DFT results

r2SCAN+U predicts that the iron rhenium oxide FeRe₃O₁₂ (Fd3̄) has a ΔE_f of -1.8 eV per atom.
r²SCAN predicts that the lutetium iron silicide LuFe₂Si₂ (I4/mmm) has a ΔE_f of -0.6 eV per atom.
r2SCAN+rVV10 gives the rubidium manganese oxide RbMnO₂ (I4̄2d) a ΔE_f of -1.9 eV per atom.
r²SCAN gives the potassium nickel oxide K₅Ni₂O₆ (C2/m) a ΔE_f of -1.3 eV per atom.
r²SCAN gives Sr2SbTe (C2/m) a ΔE_f of -1.5 eV per atom.
GGA-PBE predicts that K3MoF6 (Fm-3m) has a ΔE_f of -2.6 eV per atom.
r²SCAN predicts that the lutetium nickel rhodium boride LuNi₂RhB₂ (Imma) has a ΔE_f of -0.7 eV per atom.
r²SCAN gives the niobium cobalt gallium silicide Nb₄Co₈Ga₃Si (Pm3̄m) a ΔE_f of -0.4 eV per atom.
GGA-PBE gives O4 Pb2 Si1 (Cc) a ΔE_f of -1.8 eV per atom. Measurements on O4 Pb2 Si1 (phase not stated) find a formation enthalpy of -1363.1 kJ/mol (298 K).
GGA-PBE gives Mg1 O6 Sr2 Te1 (P2₁/c) a ΔE_f of -2.3 eV per atom.
r2SCAN+rVV10 predicts that RbP2N3Se (P21) has a ΔE_f of -0.7 eV per atom.
r2SCAN+rVV10 predicts that cubic CsPbF₃ (Pm3̄m) has a ΔE_f of -2.7 eV per atom.
r²SCAN predicts that the neodymium ruthenium silicide NdRu₂Si₂ (I4/mmm) has a ΔE_f of -0.9 eV per atom.
r²SCAN gives HfPtGa intermetallic (P6̄2c) a ΔE_f of -1.0 eV per atom.
GGA-PBE predicts that SrLa₂Pt₃Bi₄ intermetallic (I4̄2d) has a ΔE_f of -0.8 eV per atom.
r2SCAN+rVV10 predicts that the bismuth gallium oxide BiGaO₃ (R3c) has a ΔE_f of -1.7 eV per atom.
r2SCAN+rVV10 predicts that Ag2CO3 (P21/m) has a ΔE_f of -0.9 eV per atom. Experimentally, it has a formation enthalpy of -505.8 kJ/mol (powder, 298 K, standard thermochemical value).
r2SCAN+rVV10 gives the thallium silver mercury oxide TlAgHgO₂ (C2/c) (spin-unpolarized) a ΔE_f of -0.5 eV per atom.
r2SCAN+rVV10 gives the sodium barium bismuth oxide Na₂BaBi₂O₅ (P1) a ΔE_f of -1.8 eV per atom.
r²SCAN gives Ra2AgO4 (I4/mmm) a ΔE_f of -1.7 eV per atom.
r²SCAN gives the thulium copper germanide TmCu₂Ge₂ (I4/mmm) a ΔE_f of -0.5 eV per atom.
HSE06+D3 predicts that H2 Mg1 O8 S2 (P2₁/c) has a ΔE_f of -1.6 eV per atom.
r²SCAN gives the yttrium nickel silicide YNiSi₃ (Cmcm) a ΔE_f of -0.7 eV per atom.
r2SCAN+rVV10 gives the cesium scandium sulfide CsScS₂ (P6₃/mmc) a ΔE_f of -2.0 eV per atom.
r²SCAN gives the sodium tin antimonide NaSnSb (P6₃mc) a ΔE_f of -0.3 eV per atom.
r²SCAN gives the sodium niobium sulfide NaNbS₂ (P6₃/mmc) a ΔE_f of -1.4 eV per atom.
GGA-PBE predicts that the tungsten boride WB (Pnma) has a ΔE_f of -0.3 eV per atom. As measured, WB (tetragonal, I41/amd) has a formation enthalpy of -71.1 kJ/mol, or -0.368 eV/atom (298 K).
r²SCAN predicts that the lithium thorium oxide Li₂ThO₃ (Immm) has a ΔE_f of -2.9 eV per atom.
r2SCAN+rVV10 gives I1 La1 P1 (C2/m) a ΔE_f of -1.6 eV per atom.
r2SCAN0 gives K3AlF6 (I4/m) a ΔE_f of -3.5 eV per atom. Experiment gives K3AlF6 (I41/a) a formation enthalpy of -3326.3 kJ/mol (298 K).
r²SCAN predicts that the iron platinum silicide FePtSi (Pnma) has a ΔE_f of -0.4 eV per atom.
rev-vdW-DF2 predicts that Lu2 O2 Se1 (P3̄m1) has a ΔE_f of -3.2 eV per atom.